Simulation summary

compound  space group  system  method  result  expt.
Zr6Ru7Al16  Fm-3m  at: X  PBEsol, harmonic  lowest optical phonon at Γ (negative if imaginary) by PBEsol 60 cm⁻¹; highest phonon at Γ without the LO shift by PBEsol 385 cm⁻¹; lowest phonon among the waves that double the cell (negative if imaginary) by PBEsol -52 cm⁻¹; most imaginary phonon (negative, or 0 if there is none) by PBEsol -52 cm⁻¹; top of the phonon spectrum by PBEsol 389 cm⁻¹; lowest phonon at X (negative if imaginary) by PBEsol -52 cm⁻¹  -
Ba7Bi3O2  I4/mmm  (110) surface  r2SCAN+rVV10  surface energy 0.54 J/m2  -
InTe3Y4  Cmmm, no. 65  -  r2SCAN+rVV10  volume 29.4 Å³/atom  -
Ba2Cd6Sn3  P-62m, no. 189  -  r²SCAN  bulk modulus 43 GPa  -
RhSb2  P21/c  -  r²SCAN  magnetic moment 0.00 μB/atom  -
AgCuHgS4Sn  I-4, no. 82  -  r²SCAN  shear modulus 19 GPa; Young's modulus 51 GPa  -
SrS2 (strontium disulfide)  I4/mcm, no. 140  -  r²SCAN  lattice thermal conductivity in its best direction at 300 K by the Boltzmann equation in r2SCAN 4.83 W/(m K)  -
Sc2Si2Tc  C2/m, no. 12  -  r²SCAN  bulk modulus 123 GPa  -
Ge3O8Sr2  C2/m, no. 12  -  r2SCANh  volume 12.5 Å³/atom  -
kappa-phase FeHf9Mo4  -  -  r2SCAN, from the Fermi surface  mean plasma frequency 2.07 eV  -
Sr2Zn3  Cmcm, no. 63  (010) slab  r²SCAN  work function 2.54 eV  -
ScC  Pnma  element: C, hole: whole  r2SCAN, with a whole hole  first inflection of the C K edge with a whole hole 282.4 eV; first peak of the C K edge with a whole hole 287.3 eV; cross-section at the first peak of the C K edge with a whole hole 2.586 Mb; tallest peak of the C K edge with a whole hole 287.3 eV  -
Mo3S3Br  R-3  -  G₀W₀@r2SCAN  lifetime of electrons at 2 eV by G0W0 6.2 fs; inelastic mean free path of electrons at 2 eV by G0W0 0.9 nm; inelastic mean free path of electrons at 5 eV by G0W0 0.3 nm; lifetime of holes at 2 eV by G0W0 3.1 fs; inelastic mean free path of holes at 2 eV by G0W0 0.4 nm  -
CuF4Sr  I4/mcm, no. 140  -  r2SCAN+U  volume 14.1 Å³/atom  volume = 14.16 Å³/atom (diffraction)
CdDy2Te4  Fd-3m, no. 227  (100) slab  r2SCAN+rVV10  surface energy 0.50 J/m2  -
Al3Si  Pm-3m, no. 221  -  r2SCAN+rVV10  bulk modulus 89 GPa  -
Cu2HgS2Se2Si  C2, no. 5  -  r²SCAN  bulk modulus 73 GPa  -
La2Te  Pnma, no. 62  wavelength: 633, thickness: 10  r2SCAN+rVV10  redness a* less yellowness b* -32.3  -
Ge2Sb3Si  C2/m, no. 12  -  HSE06  calculated least direct gap 0.93 eV  -
Bi2Ca  Cmcm, no. 63  -  r2SCAN+rVV10  bulk modulus 43 GPa  -
MgSeTeZn  R3m, no. 160  temperature: 300, mass of: Mg, mass: 112.4  Boltzmann equation in r2SCAN+rVV10, with Mg's mass set to 112.4  share of the lattice thermal conductivity that is tunnelling between modes at 300 K by the Boltzmann equation in r2SCAN, with one element's mass changed 0.72 %; share of the heat-carrying phonons' scattering that is by four-phonon collisions at 300 K by the Boltzmann equation in r2SCAN, with one element's mass changed 14.1 %; free path beyond which half of the heat is carried at 300 K by the Boltzmann equation in r2SCAN, with one element's mass changed 102.0 nm; lattice thermal conductivity along a at 300 K by the Boltzmann equation in r2SCAN, with one element's mass changed 11.37 W/(m K); lattice thermal conductivity along b at 300 K by the Boltzmann equation in r2SCAN, with one element's mass changed 11.37 W/(m K); lattice thermal conductivity along c at 300 K by the Boltzmann equation in r2SCAN, with one element's mass changed 8.45 W/(m K)  -
OsTa3W2  Cmmm, no. 65  -  r²SCAN  density 18.49 g/cm³; energy above competing phases 6 meV/atom; cohesive energy 8.23 eV/atom; states at Fermi level 0.44 per eV per atom  -
IO6ScSr  P312, no. 149  temperature: 300, mass of: Sc, mass: 118.7  Boltzmann equation in r2SCAN, with Sc's mass set to 118.7  mean lattice thermal conductivity at 300 K by the Boltzmann equation in r2SCAN, with one element's mass changed 5.71 W/(m K); lattice thermal conductivity in its best direction at 300 K by the Boltzmann equation in r2SCAN, with one element's mass changed 6.61 W/(m K); lattice thermal conductivity in its worst direction at 300 K by the Boltzmann equation in r2SCAN, with one element's mass changed 3.90 W/(m K); ratio of the best direction's lattice thermal conductivity to the worst's at 300 K by the Boltzmann equation in r2SCAN, with one element's mass changed 1.69; mean lattice thermal conductivity with one isotope of each element at 300 K by the Boltzmann equation in r2SCAN, with one element's mass changed 5.72 W/(m K); mean width of the phonons, as a share of their frequency, at 300 K by the Boltzmann equation in r2SCAN, with one element's mass changed 1.34 %  -
NaBiO2  C2/c  -  HSE06 with spin-orbit coupling where it matters, at 300 K  density-of-states mass of the electrons in HSE06 0.54 mₑ  -
As2CuGa3Se2  P-4m2, no. 115  -  strained cells' stresses (r2SCAN+rVV10)  longitudinal modulus, as AMSET was given it 125 GPa  -
AsCdInS  R3m, no. 160  -  r2SCAN+rVV10  density 5.20 g/cm³; energy above competing phases 20 meV/atom; cohesive energy 3.08 eV/atom  -
CaCo2O4  Pmmn, no. 59  -  r2SCAN+U  volume 10.7 Å³/atom  -
LiCuGa2Te4  I-4  temperature: 300, mass of: Li, mass: 108.0  Boltzmann equation in r2SCAN+rVV10, with Li's mass set to 108  mean lattice thermal conductivity at 300 K by the Boltzmann equation in r2SCAN, with one element's mass changed 4.39 W/(m K); lattice thermal conductivity in its best direction at 300 K by the Boltzmann equation in r2SCAN, with one element's mass changed 4.41 W/(m K); lattice thermal conductivity in its worst direction at 300 K by the Boltzmann equation in r2SCAN, with one element's mass changed 4.39 W/(m K); ratio of the best direction's lattice thermal conductivity to the worst's at 300 K by the Boltzmann equation in r2SCAN, with one element's mass changed 1.00; mean lattice thermal conductivity with one isotope of each element at 300 K by the Boltzmann equation in r2SCAN, with one element's mass changed 4.50 W/(m K); mean width of the phonons, as a share of their frequency, at 300 K by the Boltzmann equation in r2SCAN, with one element's mass changed 1.60 %  -
Ag5Al3  C2/m, no. 12  -  r²SCAN  magnetic moment 0.00 μB/atom  -
B4GdTa  P6/mmm, no. 191  (11-24) slab  r²SCAN  work function 3.54 eV  -
MgB4 (magnesium tetraboride)  Pnma, no. 62  -  r²SCAN  lattice thermal conductivity along a at 300 K by the Boltzmann equation in r2SCAN 11.78 W/(m K); lattice thermal conductivity along b at 300 K by the Boltzmann equation in r2SCAN 17.07 W/(m K); lattice thermal conductivity along c at 300 K by the Boltzmann equation in r2SCAN 12.71 W/(m K); free path beyond which half of the heat is carried at 300 K by the Boltzmann equation in r2SCAN 25.5 nm; mean lattice thermal conductivity with one isotope of each element at 300 K by the Boltzmann equation in r2SCAN 15.01 W/(m K); share of the heat-carrying phonons' scattering that is by four-phonon collisions at 300 K by the Boltzmann equation in r2SCAN 10.3 %  -
MgTe3Zn2  Cmc21, no. 36  -  r2SCAN+rVV10  volume 29.8 Å³/atom  -